Task: estimate the HSE result for HfSnN2 in P4/nmm.
Answer: theoretical smallest direct band-gap energy Eg,dir 0.80 eV, mass density 8.80 g/cm³ and energy relative to competing phases 323 meV atom⁻¹

Task: estimate the r²SCAN result for Na3HoCl6 in No. 146.
Answer: highest piezoelectric coupling k² for thickness-longitudinal vibration 0.1 %, highest longitudinal piezoelectric charge constant 2.3 pC/N, largest e33 over all crystal orientations 0.03 C m⁻², largest transverse piezoelectric stress coefficient e31,f of a film clamped in plane 0.07 C m⁻², maximum longitudinal piezoelectric voltage coefficient 39.3 mV m/N and highest thin-film figure of merit for energy harvesting (e31,f²/ε) 0.1 GPa

Q: What does r²SCAN+rVV10 give for YNiC2 in Amm2?
A: The V/N is 12.0 Å^3/atom.

Task: estimate the vdW-DF-cx result for tin monosulfide in No. 11.
Answer: V/N 23.4 Å^3/atom
Measurements on SnS (Pnma) find a volume of 24.54 Å³/atom (diffraction).

Q: What does r²SCAN+rVV10 give for SrP in No. 189?
A: The magnetic moment is 0.00 μB per atom.

Task: estimate the r²SCAN result for SrAl2SiO6 in Cmcm.
Answer: enthalpy of formation -3.19 eV/atom

Q: What does a calculation of effective masses (r²SCAN on HSE06's structure, without spin-orbit coupling) give for NaAcS2 in No. 166?
A: The lowest hole effective mass in any crystal direction is 1.48 m₀, the mh* along the heaviest direction is 1.97 m₀, the energy separation between the highest and second-highest valence bands at the VBM k-point is 0.20 eV, the minimum vertical separation between the two lowest conduction bands near the CBM (r2SCAN) is 2.04 eV and the minimum splitting between the top two valence bands near the VBM is 0.04 eV.

Task: estimate the r²SCAN result for NiPt2Zn3Sn3 in No. 119.
Answer: mass density 9.89 g/cm³, energy relative to competing phases 33 meV atom⁻¹, atomisation energy per atom 3.74 eV/atom and total density of states (TDOS) at EF 0.37 per eV per atom

Q: What does r²SCAN give for ZnIn2P2O7 in P-421m?
A: The mass density is 3.70 g/cm³, the energy relative to competing phases is 94 meV atom⁻¹ and the atomisation energy per atom is 4.66 eV/atom.

Task: estimate the GGA-PBEsol result for SrNbO3F in No. 36.
Answer: theoretical bandgap energy 2.94 eV

Task: estimate the r²SCAN result for CaCuHg2In2 in Pmma.
Answer: magnetic moment 0.00 μB per atom

Q: What does r²SCAN give for Nd2Ti2O7 in P-1?
A: The V/N is 12.4 Å^3/atom.
Experimentally, Nd2Ti2O7 (P21) has a volume of 12.25 Å³/atom (diffraction).

Q: What does anisotropic Eliashberg theory in r²SCAN give for ScRu2Al in No. 225?
A: The anisotropic Migdal–Eliashberg critical temperature Tc calculated with r²SCAN is 2.8 K.

Task: estimate the r²SCAN result for Na3NO4 in Cm.
Answer: high-frequency dielectric constant 2.37, lowest optical phonon frequency ω_opt(Γ) 73 cm^-1, highest optical phonon frequency for q → 0 including the nonanalytic term 1035 cm^-1 and average frequency of the IR-active modes 106 cm^-1

Task: estimate the r²SCAN+D4 result for BiCl3 in R32.
Answer: magnetic moment 0.00 μB per atom

Task: estimate the r²SCAN+rVV10 result for Sr2C7P in P-1.
Answer: magnetic moment 0.00 μB per atom